DFT results

Task: estimate the vdW-DF3-opt2 result for PtCoO2 [R-3m] (at 5 GPa).
Answer: density of states within about 0.2 eV of the Fermi level 0.144 states/eV per atom

Task: estimate the DFT-r2SCAN result for NaC2O2 [C2/m].
Answer: electron effective mass 2.64 m_e

Q: What does DFT (LDA) give for SnCdCu2S2Te2 [Fmm2] (P = 2 GPa)?
A: The volume is 24 Å³/atom.

Task: estimate the DFT-HSE06 result for SrCaAg2 [Fm-3m].
Answer: theoretical band gap 0.0 eV

Q: What does DFT-PBEsol give for CaCuPtSi2 (calcium copper platinum silicide) [I-4m2] (biaxially strained by +2.4% in the (001) plane, cell otherwise fixed) (remark: without LO-TO splitting)?
A: The highest zone-center phonon is 369 cm-1.

Task: estimate the PET-OMat-S (machine-learned potential) result for Ga3CuP2S2 [P-4m2].
Answer: volume 20 Å³/atom

Q: What does DFT-HSE06 give for FeB-type MnB [Pnma] (biaxial ε∥ = +1%, (100) plane) (remark: doubtful)?
A: The volume is 9 Å³/atom.
Experiment gives unstrained MnB (Pnma) a volume of 8.59 Å³/atom (300 K, diffraction).

Task: estimate the WC result for Cd3Sb2 (cadmium antimonide) [P-3m1] (same cell size and shape as In3Sb2).
Answer: density of states within about 0.2 eV of the Fermi level 0.473 states/eV per atom

Q: What does DFT-HSE06 give for InGaPSb [Pmm2]?
A: The theoretical band gap is 0.5 eV.

Q: What does r²SCAN+D3(BJ) give for 1T-SnS2?
A: The density is 4.397 g/cm³, the mean distance to the nearest neighbour is 2.569 Å, the lattice constant a is 3.659 Å, the lattice constant c is 5.955 Å and the mean distance from Sn to its 6 nearest neighbours is 2.569 Å.
Experiment gives it a density of 4.5 g/cm³ (hexagonal) and a = 3.646, c = 5.893 Å (trigonal layered, single crystal, single-crystal XRD).

Q: What does DFT (LDA) give for ordered Rb0.5Na0.5H [Amm2] (remark: doubtful: the cell and its end members may not have kept one structure)?
A: The energy of mixing from NaH and RbH in the P63/mmc structure is 47.9 meV/atom.

Q: What does PBEsol+D3(BJ)-ATM give for CuScCl4 [I-4]?
A: The volume is 23 Å³/atom.

Task: estimate the DFT-PBEsol result for Mg3SSeTe [Cm].
Answer: bulk modulus 46 GPa

Q: What does PET-OMat-S (machine-learned potential) give for ordered Mg0.5Cd0.5S0.75Se0.25 [P3m1]?
A: The elastic constant C44 is 16.04 GPa, the Poisson's ratio (Hill average) is 0.346, the longitudinal speed of sound in a polycrystal is 4.510 km/s, the transverse speed of sound in a polycrystal is 2.187 km/s and the elastic Debye temperature is 248.6 K.

Q: What does DFT-PBEsol give for CaZn4O5 (calcium zinc oxide) [C2/m]?
A: The bulk modulus is 157 GPa.

Task: estimate the DFT-r2SCAN result for CsAuTe (cesium gold telluride) [Cmcm] (remark: without LO-TO splitting).
Answer: highest zone-center phonon 189 cm-1

Task: estimate the HSE12s result for HgNaSbTe4 [I-4].
Answer: theoretical band gap 1.6 eV

Q: What does PET-OMat-S (machine-learned potential) give for intermetallic LiPd2Au9 [P-3m1]?
A: The formation energy is -0.2 eV/atom.

Q: What does MACE-MPA-0 (machine-learned potential) give for Ca4Bi2O (calcium bismuth oxide) [I4/mmm]?
A: The volume is 27 Å³/atom.

Q: What does DFT-PBEsol give for AgLaOSe [P4/nmm] (ε_[001] = +1%, uniaxial) (remark: doubtful)?
A: The mean electronic relative permittivity is 7.886 and the long-wavelength refractive index (mean over directions) is 2.808.

Q: What does rVV10 give for Pt2Hf3SSe9 [P3m1] (ε_[1-100] = +0.5%, uniaxial)?
A: The volume is 24 Å³/atom.

Q: What does DFT-r2SCAN give for ordered GaP0.2As0.6Sb0.2 [R3m]?
A: The lowest optical phonon at the zone centre (negative if imaginary) is 40.64 cm⁻¹.

Q: What does SevenNet-l3i5 (machine-learned potential) give for CaTl2Cl4 [C2/m]?
A: The shear modulus (Hill average) is 6.42 GPa, the Young's modulus (Hill average) is 16.48 GPa, the Poisson's ratio (Hill average) is 0.284, the longitudinal speed of sound in a polycrystal is 2.203 km/s, the transverse speed of sound in a polycrystal is 1.210 km/s and the elastic Debye temperature is 126.6 K.

Task: estimate the PET-MAD-S 1.6 (machine-learned potential) result for BaHfIrAl [F-43m] (remark: without LO-TO splitting).
Answer: highest zone-center phonon 236 cm-1